First-principles data

Mg4LiAg2 (R-3m), on the lattice of Mg4PdAg2 | DFT-PBEsol | phonon-limited in-plane resistivity ρab at 300 K 4.926 μΩ-cm | e-ph resistivity at 300 K (I ∥ c) 9.180 μΩ-cm | electron-phonon interaction constant lambda 0.223 | electron mean free path at 300 K 22.39 nm
KAuSe2 (P4/mbm), -3% biaxial strain in the (100) plane, other dimensions held | DFT (r2SCAN) | avg. NN distance rNN 2.701 Å | shortest K–X distance (X in the first shell) 3.379 Å | longest K–neighbour distance in the first coordination sphere 3.889 Å
TiCu₂Zn (Fm3̄m) | DFT-PBEsol | E_form -0.2 eV/atom
Mg2ScWO6 (R3) | WC (remark: doubtful: it includes the strain energy of another functional's geometry) | E_form -2.7 eV/atom
B₂NP (P4̄m2), +2.4% biaxial strain parallel to (001) | DFT-PBEsol | relative change in the (001) interplanar spacing -1.132 %
CaInF₆ (Fm3̄m) | MGGAC | density of states within about 0.2 eV of the Fermi energy 1.757 states/eV per atom
YCd₂ (P6/mmm) | DFT (r2SCAN) | E_form -0.4 eV/atom
Mg₄SnGe₃N₈ (P1) | hybrid DFT (HSE06) (remark: doubtful: it includes the strain energy of another functional's geometry) | mixing enthalpy with respect to Pna21 MgGeN₂ and Pna21 MgSnN₂ 10.71 meV/atom
B1 CdS, +0.5% biaxial strain parallel to (110) | DFT (r2SCAN) | average volume per atom 20 Å³ per atom [experimental value: unstrained CdS (F-43m): volume = 24.81 Å³/atom (diffraction)]
KInS2 (P3m1) | DFT-PBEsol | average volume per atom 26 Å³ per atom [experimental value: KInS2 (C2/c): volume = 27.91 Å³/atom (diffraction)]
alpha-Sc | DFT (r2SCAN) | density of states within about 0.4 eV of the Fermi energy 1.686 states/eV per atom | Voigt–Reuss–Hill shear modulus 27.84 GPa | isotropic Young's modulus in the Voigt–Reuss–Hill (VRH) scheme 71.48 GPa | c11 98.96 GPa | c12 44.06 GPa | c13 28.67 GPa [experimental value: shear modulus = 29.1 GPa (α, close-packed hexagonal, 300 K), Young's modulus = 74.4 GPa (α, 300 K), C11 = 99.3 GPa (295 K, measured values compiled by Hearmon), C12 = 39.7 GPa (295 K, measured values compiled by Hearmon), C13 = 29.4 GPa (single crystal)]
L12 TiAl₃ (Pm3̄m), uniaxial strain ε = +0.5% along [110] | MEAM (force field) | min. optical phonon freq. at Γ (imag. as negative) 221.2 cm^-1
CdHg2Te3 (Cmc21) | r²SCAN+rVV10 | E_form -0.3 eV/atom
Ta₂Nb₂MoP₅ (P6̄m2) | DFT (r2SCAN) | phonon-limited in-plane resistivity ρab at 300 K 31.80 μΩ-cm | e-ph resistivity at 300 K (I ∥ c) 32.08 μΩ-cm | electron-phonon interaction constant lambda 0.176 | electron mean free path at 300 K 12.31 nm
AuZnIn (F4̄3m) | DFT (r2SCAN) (remark: doubtful: two programs disagree under PBEsol) | electron-phonon interaction constant lambda 0.537
BaY₂O₂ (I4/mmm) | hybrid DFT (HSE06) (remark: without LO-TO splitting) | top zone-centre optical mode 496 cm^-1